Ta2Pd (P4/nmm), +0.75% shear strain between [001] and [100] by EAM (force field) -> lowest ω_opt(Γ) (< 0 if imaginary) 71.91 cm-1
tetragonal AgAl2AsSe2 (I-4m2) by MS0 -> formation enthalpy -0.64 eV/atom
orthorhombic Ca2Rh3Co2B4 (Fmmm) by r2SCAN meta-GGA -> cell length a 5.274 Å, lattice constant b 9.734 Å, cell parameter along the c axis 10.81 Å, calculated density 6.585 g/cm³, nearest-neighbor distance averaged over all atoms 2.185 Å
aluminum arsenide (AlAs), ε_biax = +2% in the (111) plane, all other strains zero by r2SCAN meta-GGA -> nearest-neighbor distance averaged over all atoms 2.475 Å, d_min(As–first shell) 2.475 Å, longest As–X distance (X = first-shell neighbor) 2.497 Å
triclinic Po3SeS5 (P1) by PET-MAD-S 1.6+D3(BJ) (machine-learned potential) -> cell volume per atom 27.3 A^3/atom
Ti2Pd3 (C2/m) by r2SCAN meta-GGA -> formation enthalpy -0.59 eV/atom
tetragonal CaCo2Si2 (I4/mmm), -2.4% (001) biaxial strain by GGA-PBEsol -> cell volume per atom 14.1 A^3/atom
trigonal Hf2Zr2CN3 (P-3m1) by SevenNet-0 (machine-learned potential) -> elastic stiffness coefficient c44 93.07 GPa, νH 0.322, speed of sound (longitudinal, polycrystalline) 6.228 km/s, aggregate shear-wave velocity VS 3.194 km/s, elastic-constant Debye temperature TD 462.6 K
rhombohedral cadmium selenide (CdSe) (R3m) by optB88-vdW -> theoretical band gap 0.49 eV [experimental value: CdSe (hexagonal, point group 6mm): band gap 1.75 eV (single crystal, 298 K, direct)]
orthorhombic CaAg3Au2 (Imm2) by r2SCAN meta-GGA -> density of electronic states g(E) within roughly 0.4 eV on either side of the Fermi level 0.357 states/eV per atom, largest normal-mode wavenumber at the simulation cell's Brillouin-zone center 233.2 cm-1, CaAu5–CaAg5 mixing energy (F-43m endmembers as reference) -54.36 meV/atom
HfZrGe2O8 (I-4m2), -3% biaxial strain in the (100) plane by GGA-PBEsol -> lowest ω_opt(Γ) (< 0 if imaginary) 14.03 cm-1, average ε∞ 4.374, orientationally averaged refractive index in the long-wavelength limit 2.091
tetragonal vanadium digermanide (VGe2) (I4/mmm), +5.4% shear deformation between [001] and [110] by HSE06 hybrid DFT (remark: without LO-TO splitting) -> highest optical phonon frequency at Γ 272 cm-1
trigonal In2Al2PSb3 (P3m1) by SOGGA -> cell volume per atom 29.2 A^3/atom
cubic Au3NbTe4 (P-43m) by GGA-PBEsol (remark: doubtful) -> average ε∞ 11.29, Tr(κL)/3 at room temperature 3.596 W/mK, direction-averaged lattice contribution to the thermal conductivity at room temperature with every element isotopically pure 3.612 W/mK, orientationally averaged refractive index in the long-wavelength limit 3.360
Ta2TiSi3C6 (P3m1) by r2SCAN meta-GGA -> cell volume per atom 12.1 A^3/atom
rhombohedral thallium bismuth sulfide (TlBiS2) (R-3m), 1 GPa by PET-OMat-S (machine-learned potential) -> cell volume per atom 27.1 A^3/atom [experimental value: TlBiS2 (R-3m) at ambient pressure: volume 26.59 Å³/atom (295 K, diffraction)]
BSiGeP (Cc) by MACE-MPA-0 (machine-learned potential) -> speed of sound (longitudinal, polycrystalline) 6.978 km/s, aggregate shear-wave velocity VS 3.715 km/s, elastic-constant Debye temperature TD 492.0 K
hexagonal TaNiSb (P63/mmc) by PET-OMat-S (machine-learned potential) -> cell volume per atom 16.5 A^3/atom
hexagonal BaSb (P-62m) by r2SCAN meta-GGA (remark: without LO-TO splitting) -> highest optical phonon frequency at Γ 170 cm-1
monoclinic CsK3RbF5 (Cm) by DFT-LDA (remark: doubtful: it includes the strain energy of another functional's geometry) -> formation enthalpy -2.87 eV/atom
tetragonal SrZnSi2N4 (I-4), fixed CaZnSi2N4 cell by HSE06 hybrid DFT -> theoretical band gap 3.52 eV
RuAsTe (P21/c), +1.8% shear strain between [100] and [010] by GGA-PBEsol -> lowest ω_opt(Γ) (< 0 if imaginary) 96.14 cm-1
tetragonal TiHfO4 (I41/a), fixed TiGeO4 cell by HSE06 hybrid DFT -> lowest ω_opt(Γ) (< 0 if imaginary) 59.32 cm-1
triclinic SrScF5 (P-1), fixed SrAuF5 cell by HISS -> theoretical Eg^dir 7.241 eV
zinc-blende ZnSe (F-43m), -3% uniaxial strain along [111] by DFT-LDA -> theoretical band gap 0.95 eV [experimental value: ZnSe (F-43m): band gap 2.7 eV (p-type)]
CdAs2 (I4122) by r2SCAN meta-GGA -> cell length a 8.051 Å, cell parameter along the c axis 4.708 Å, calculated density 5.709 g/cm³, nearest-neighbor distance averaged over all atoms 2.536 Å [experimental value: a = 7.95, c = 4.67 Å (powder, X-ray diffraction), density 5.88 g/cm³ (tetragonal)]
CsRb2TaTe4 (I-42m) by r2SCAN meta-GGA -> calculated density 4.540 g/cm³, nearest-neighbor distance averaged over all atoms 3.019 Å, cell length a 8.870 Å, cell parameter along the c axis 9.254 Å, average first-shell bond length around the Te site 2.626 Å
PtPd2Cu (Cmmm) by r2SCAN meta-GGA -> formation enthalpy -0.11 eV/atom
tetragonal AuAlS2 (P42/m) by DFT-LDA -> lowest ω_opt(Γ) (< 0 if imaginary) 48.14 cm-1
rhombohedral Mg2CdZnO4 (R-3m) by DFT-LDA (remark: doubtful) -> harmonic average of the effective mass of holes over crystal directions 1.077 m0
triclinic RbCdSbBr3Cl3 (P1) by GGA-PBEsol -> cell volume per atom 34.6 A^3/atom
zinc-blende boron phosphide by optB88-vdW -> cell volume per atom 12.0 A^3/atom [experimental value: volume 11.68 Å³/atom (diffraction)]